Simulation summary

formula; symmetry; case; experiment; theory; result
Mo1 Ti4(010); P21/m, no. 11; 4.4 Å slab; -; BEEF-vdW; work function φ 3.95 eV
Sr4Sb3; I-43d; neutral Sb vacancy, 28-atom cell, Sr-rich; -; DFT (PBEsol); E_form -1.71 eV
Ir1 O4 Rb4; C2/m, no. 12; -; -; HSE03; calculated band gap Eg 1.97 eV
Ba2 Cl6 Sr1; P-62m, no. 189; substitutional I impurity at the Cl site (12-fold site), sublattice concentration 1/36; -; PET-OMat-S (machine-learned potential); substitutional energy 1.79 eV
Fe3 Ga1 Sn2; P6/mmm, no. 191; -; -; PBEsol+DMFT; "largest long-lived d-shell local moment in the paramagnetic state 1.688 μ_B; largest instantaneous d-shell magnetic moment 2.277 μ_B"
Sc6Sb5Se; C2/m; (010) surface, 6.1 Å film; -; r2SCAN meta-GGA; N(E) within ~0.2 eV of EF 0.561 states/eV per atom
WSSe; Pnnm; neutral Se-on-W antisite, 24-atom cell; WSSe (P3m1): optical gap = 1.89 eV (film, 1 layer, 4 K, reflectance contrast and photoluminescence); HSE06+D3(BJ); "calculated widest band gap in the vicinity of the Fermi level 0.529 eV; calculated energy separation between the highest filled and lowest empty states 0.332 eV"
Bi1 O6 Sc1 Sr2; P21/c, no. 14; -; -; r²SCAN+D3(BJ)-ATM; volume 13.7 Å³ per atom